Calculated properties

## spinel Co₃O₄, neutral Co-site vacancy (6-fold site), cell size N_atoms = 28
PBEsol results
remark: doubtful
net spin moment of the cell: 0.004 μB
largest spin moment on one atom: 2.091 μB

## FeGa₃ [P4₂/mnm], (0 0 1)-oriented surface, 16.5 Å thin film
PBE results
remark: doubtful
surface energy: 1.72 J/m²

## Mo₂SSeTe₂ [P3m1], neutral Se-on-Te antisite (site 2 of 2), cell size N_atoms = 24
PBE+D3(BJ) results
mean outward shift of the defect site's first shell of neighbours: -0.034 Å
largest shift of a host atom: 0.034 Å

## YNbO₄ [P2/c], (0 0 1)-oriented surface, 8.0 Å thin film
PBE results
calculated smallest direct gap: 3.667 eV
measured: bulk YNbO4 (C2/c): band gap = 4.1 eV (powder, absorption edge and luminescence excitation)

## double perovskite Sr₂LiReO₆ [Fm3̄m]
PBE results
volume: 12.5 Å³ per atom

## TaSn2S3Se3, As substituting for S (site 1 of 3) in a sheet, 1 in 9
r2SCAN results
density of states within about 0.4 eV of the Fermi level: 0.163 states/eV per atom

## InAl2GaO6 [R3]
SevenNet-l3i5 (machine-learned potential) results
shear modulus (Hill average): 91.90 GPa
Young's modulus (Hill average): 238.5 GPa
elastic constant C11: 356.1 GPa
elastic constant C12: 162.0 GPa
elastic constant C13: 106.8 GPa
elastic constant C33: 315.2 GPa

## WMo₃Se₆Te₂ [P3m1], neutral W-on-Se antisite (site 2 of 6), cell size N_atoms = 36
rev-vdW-DF2 results
remark: doubtful: the moment doesn't fit the electron count, so bands are partly filled on this k-mesh
net spin moment of the cell: 1.25 μB
largest spin moment on one atom: 0.545 μB

## hexagonal TaSi₂, (0001)-oriented surface, 11.0 Å thin film
PBE results
density of states within about 0.2 eV of the Fermi level: 0.736 states/eV per atom

## Ru, (111) film, about 11 Å thick
PBE results
density of states within about 0.2 eV of the Fermi level: 1.274 states/eV per atom

## Hf₃ZrS₄Te₄ [Cm]
PBE+D3(BJ) results
volume: 25.6 Å³ per atom

## FeB-type HfSi [Pnma], (010) surface, 7.6 Å film
PBE results
surface energy: 1.83 J/m²

## AuTlI4 [P21/c], sheet, 2 layers
rev-vdW-DF2 results
mean distance to the nearest neighbour: 2.812 Å
height between the outermost atoms: 10.35 Å
mean spacing of the layers: 6.518 Å

## Ti3NbCN3 [R3m], (11-20) surface, 4.5 Å film
MACE-MPA-0 (machine-learned potential) results
surface energy: 2.77 J/m²

## wurtzite SnC [P6₃mc], Sb-for-Sn substitution, substituted fraction x = 1/18
PET-OMat-S (machine-learned potential) results
substitution energy: 0.82 eV

## Zn₅S₃Se₂ [R3m]
PBE+D3 results
calculated band gap: 1.87 eV

## CsAlO₂ [Fd3̄m], neutral Al-site vacancy, cell size N_atoms = 32
PBEsol results
net spin moment of the cell: 3 μB
largest spin moment on one atom: 0.662 μB

## GaAlO₃ [Cm]
PBE results
mean distance from Al to its 4 nearest neighbours: 1.857 Å

## ZrTi₃O₈ [I4̄2m]
r2SCAN results
volume: 10.3 Å³ per atom

## ScIn3O6 [Pc]
SCAN results
mean electron effective mass: 0.28 electron masses

## Si2GeO6 [C2]
HSE06@PBE results
calculated band gap: 6.47 eV

## Au₃CuSn₄ [C2/m]
PBE results
remark: doubtful: it includes the strain energy of another functional's geometry
formation energy: -0.14 eV per atom

## PdNiGeSi [P21/m], (001) surface, 12.0 Å film
LDA results
remark: doubtful: it includes the strain energy of another functional's geometry
surface energy: 1.57 J/m²

## eta2-AlCu [C2/m]
r²SCAN+D4 results
density of states within about 0.4 eV of the Fermi level: 0.182 states/eV per atom

## PbCdSSe [R3m]
r2SCAN results
formation energy: -0.62 eV per atom

## NiZnSn₂ [P3̄m1]
LDA results
density of states within about 0.2 eV of the Fermi level: 0.370 states/eV per atom
mean Fermi velocity: 9.125 10⁵ m/s
shear modulus (Hill average): 42.41 GPa
Young's modulus (Hill average): 110.8 GPa
elastic constant C11: 146.4 GPa
elastic constant C12: 77.74 GPa

## Hg₂SSe [P3m1], (112̄0)-oriented surface, 6.4 Å thin film
PBE results
remark: doubtful: it includes the strain energy of another functional's geometry
surface energy: 0.12 J/m²

## FeSi-type CoSi, neutral Si-site vacancy, Co-rich environment, 32 atoms per supercell
LDA results
remark: doubtful: it includes the strain energy of another functional's geometry
formation energy: 1.85 eV

## Ta2MoReS4Te4 [Pm]
PBEsol results
remark: doubtful
density of states within about 0.4 eV of the Fermi level: 0.273 states/eV per atom

## Pd₃AuSn₂ [P3̄m1], neutral Pd-site vacancy (14-fold site), cell size N_atoms = 36
revPBE results
density of states within about 0.4 eV of the Fermi level: 0.362 states/eV per atom

## Sr-åkermanite (Sr2MgSi2O7) [P-421m]
LAK results
formation energy: -3.30 eV per atom
measured: formation enthalpy = -921.74 kcal/mol (298 K)

## Hf2Cd [I4/mmm], (001) surface, 20.6 Å film
PBE results
mean distance to the nearest neighbour: 3.074 Å
distance between the film's outermost nuclei: 18.04 Å
shortest distance between two atoms: 3.055 Å